Simulation summary

Crystal  Space group  System  Functional  Result  experimental value
Cd₃In₂GeO₈  #8  neutral V_O (site 7 of 8), simulation box of 28 atoms  HSE06  computed widest gap in the density of states around EF 1.606 eV; computed energy of the lowest unoccupied state relative to the highest occupied state 1.606 eV  -
Cu₂CdSiS₄  #121  Tl_Cd, 1/5 substitution  DD-r²SCANH  computed widest gap in the density of states around EF 1.235 eV; computed energy of the lowest unoccupied state relative to the highest occupied state 0.896 eV; net spin magnetization integrated over the cell 1 μ_B; max. atomic spin moment ms 0.201 μ_B  undoped Cu2CdSiS4 (Pmn21): optical gap 2.52 eV (at an unstated temperature, by diffuse reflectance spectroscopy)
KLaSiS₄  #4  Ca_K, 1/4 substitution  vdW-DF3-opt2  computed widest gap in the density of states around EF 2.446 eV; computed energy of the lowest unoccupied state relative to the highest occupied state 0.000 eV  -
Pb₄SnS₅  #12  Cl_S (next to 5 Pb and 1 Sn), 1/15 substitution  r2SCAN  computed widest gap in the density of states around EF 0.491 eV; computed energy of the lowest unoccupied state relative to the highest occupied state 0.000 eV  undoped Pb0.8Sn0.2S (alloy, Pnma): band gap 1.22 eV (295 K, diffuse reflectance)
K2MnF6  Fm-3m  Cs substituting for K, 1 in 8  HSE06  computed widest gap in the density of states around EF 5.802 eV; computed energy of the lowest unoccupied state relative to the highest occupied state 5.802 eV; net spin magnetization integrated over the cell 12 μ_B; max. atomic spin moment ms 2.655 μ_B  -
hexagonal LiO  P63/mmc  -  HSE06  computed widest gap in the density of states around EF 4.453 eV; computed energy of the lowest unoccupied state relative to the highest occupied state 4.453 eV  optical gap 3.0 eV (powder, 295 K, UV/Vis diffuse reflectance)
KGa₃  #22  -  HSE06  computed widest gap in the density of states around EF 0.555 eV; computed energy of the lowest unoccupied state relative to the highest occupied state 0.555 eV  -
chalcopyrite CuInTe₂  -  -  revPBE0  computed widest gap in the density of states around EF 1.790 eV; computed energy of the lowest unoccupied state relative to the highest occupied state 1.790 eV  band gap 0.95 eV (chalcopyrite, 298 K)
Sr₂Sb₂O₂S₃  #12  N_S (10-fold site), 1/9 substitution  TASK  computed widest gap in the density of states around EF 1.385 eV; computed energy of the lowest unoccupied state relative to the highest occupied state 0.000 eV  undoped Sr2Sb2O2S3 (P21/c): band gap 2.44 eV (powder, diffuse reflectance)
Zn₄SnGeO₈  #12  -  TPSSh  computed widest gap in the density of states around EF 2.228 eV; computed energy of the lowest unoccupied state relative to the highest occupied state 2.228 eV  -
Y₂NCl₃  #60  -  RS-DDH  computed widest gap in the density of states around EF 5.665 eV; computed energy of the lowest unoccupied state relative to the highest occupied state 5.665 eV  -
zinc-blende AlAs  #216  neutral Al_As, simulation box of 54 atoms  LDA  computed widest gap in the density of states around EF 0.385 eV; computed energy of the lowest unoccupied state relative to the highest occupied state 0.000 eV  undoped AlAs (F-43m): band gap 2.16 eV (approximate)